According to MACE-MPA-0 (machine-learned potential), Ta$_4$NiCu$_3$Al$_4$ (space group Amm2, No. 38) (at 10 GPa) has a mean atomic volume of 13.8 Å3/atom.
At the LDA+SOC level, NbAg$_2$ (space group Immm, No. 71) (remark: doubtful) shows a Fermi velocity averaged over the Fermi surface of 3.253 10⁵ m/s.
At the PBEsol+SOC level, Mn$_2$Cu$_2$N (space group P4/mmm, No. 123) shows a magnetization M of 1.20 μ_B/atom.
At the HSE06 level, Ru$_6$Al$_5$P (space group Immm, No. 71) shows a calculated bandgap energy of 0.00 eV.
According to HSE06+D3, TeAsBr (space group P2$_1$/m, No. 11) has a minimum distance from Te to any other atom of 2.695 Å.
At the r2SCAN+D3(BJ) level, GaBN$_2$ (space group P-6m2, No. 187) (at 4 GPa) shows a mean atomic volume of 11.4 Å3/atom.
At the PBEsol+D3(BJ) level, CsZnP (space group P-6m2) shows an electron band mass of 0.34 m_e.
At the HSE06+D3 level, N (space group C2221) (at 1 GPa) (remark: doubtful: two programs disagree under rev-vdW-DF2) shows a lattice parameter a of 3.852 Å and a lattice parameter c of 6.365 Å.
According to LDA, BiAs$_2$InSe$_2$Te$_4$ (space group Pm, No. 6) (+3% biaxial strain in the (001) plane) (remark: doubtful: the gap is so narrow that the bands may be crossed or inverted) has a calculated bandgap energy of 0.14 eV.
At the SCAN level, CaNiO$_2$ (space group P4/mmm, No. 123) shows an electronic density of states near the Fermi level (within about 0.2 eV) of 0.484 states/eV per atom, a Fermi velocity averaged over the Fermi surface of 2.233 10⁵ m/s, a DOS spin polarization near E$_F$ of -57.63 % and a maximum spin magnetic moment on a single atom of 0.494 μB.
At the r2SCAN-L level, Sn$_2$Cd$_2$SeTe$_3$ (space group I4/mmm, No. 139) (remark: doubtful: it includes the strain energy of another functional's geometry) shows a heat of formation of -0.36 eV atom⁻¹.
At the rVV10 level, urea (CH$_4$N$_2$O) (at 3 GPa) shows a mean atomic volume of 8.0 Å3/atom. Experimentally, CH4N2O (P-421m) at ambient pressure has a volume of 9.09 Å³/atom (60 K, diffraction).